Li2ZnSnSe4 (I-4, tetragonal), (001) in-plane biaxial strain of -1%
functional: DFT (PBE)
volume: 25.3 Å³/atom
experimental value: unstrained Li2ZnSnSe4 (Pc): volume 24.45 Å³/atom (296 K, diffraction)

rocksalt yttrium monosulfide
functional: DFT (PBE)
volume: 21.1 Å³/atom
experimental value: volume 20.65 Å³/atom (diffraction)